Computed values

Compound, Symmetry, Functional, Volume [Å³ per atom], measured
Nb2TiSe6, C2/m, r2SCAN+rVV10, 22.0, -
TaNb₃Ni₂Si₄, Cm, r2SCAN+rVV10, 14.0, -
ZnPb₃Se₄, Pm3̄m, GGA-PBEsol, 26.1, -
TiRu₃RhAl₃, P4mm, r2SCAN meta-GGA, 13.6, -
RbHg₂ScTe₄, I222, vdW-DF2, 43.3, -
Co₂Ni₂IrAl₅, C2/m, MACE-MPA-0 (machine-learned potential), 12.3, -
Sn₃ZnO₄, Amm2, HSE06+D3, 17.5, -
Ba2Sc2Sb2P, I4/mmm, r2SCAN meta-GGA, 31.4, -
Zr₂N, P3̄m1, OFR2, 16.1, -
W₃Ga, Pm3̄n, GGA-PBEsol, 15.2, -
Ir₂ZnAl, P4/mmm, r2SCAN meta-GGA, 13.5, -
Pt₄Ag, I4/m, GGA-PBEsol, 15.3, -
Zr6In4AlGa, I4/mmm, HISS, 20.8, -
TaCo, Cmcm, GGA-PBEsol, 13.7, -
WRu₃CoSi₅, P4mm, PET-OMat-S (machine-learned potential), 12.6, -
AlB2-type MoB₂, -, GGA-PBEsol, 8.6, volume = 8.27 Å³/atom (diffraction)
Sr₃Al₂Ge₄, C2/m, PET-OMAD-S (machine-learned potential), 23.8, -
bcc Cr, -, r2SCAN meta-GGA, 11.3, volume = 11.99 Å³/atom (diffraction)
Ga2Al2AsSb3, Cm, GGA-PBEsol, 27.3, -
SnPb₃O₈, Pm, r2SCAN meta-GGA, 13.0, -
Sc₄C₃, I4̄3d, HSE06 hybrid DFT, 13.3, -
SnSi₅N₈, F4̄3m, GGA-PBEsol, 9.1, -
Ca6HfSe5S3, Fmm2, r2SCAN meta-GGA, 26.2, -
Mn2IrO4, Cmmm, GGA-PBEsol, 10.9, -
V₈W, I4/mmm, MACE-MPA-0 (machine-learned potential), 13.7, -
Co₆CuPd, Pmm2, EAM (force field), 11.7, -
Zr2RuGe2, P4/mbm, r2SCAN meta-GGA, 17.5, -
MgSnO₂, Pmm2, DFT-LDA, 16.2, -
rocksalt AmP, -, r2SCAN meta-GGA, 23.7, volume = 23.29 Å³/atom (diffraction)
Ni₆Co₃Cu₂Al, Immm, EAM (force field), 11.4, -
FrRbK₂Br₄, P2/m, PET-MAD-S 1.6 (machine-learned potential), 41.8, -
Pd5PtAl2, I4/mmm, GGA-PBEsol, 14.3, -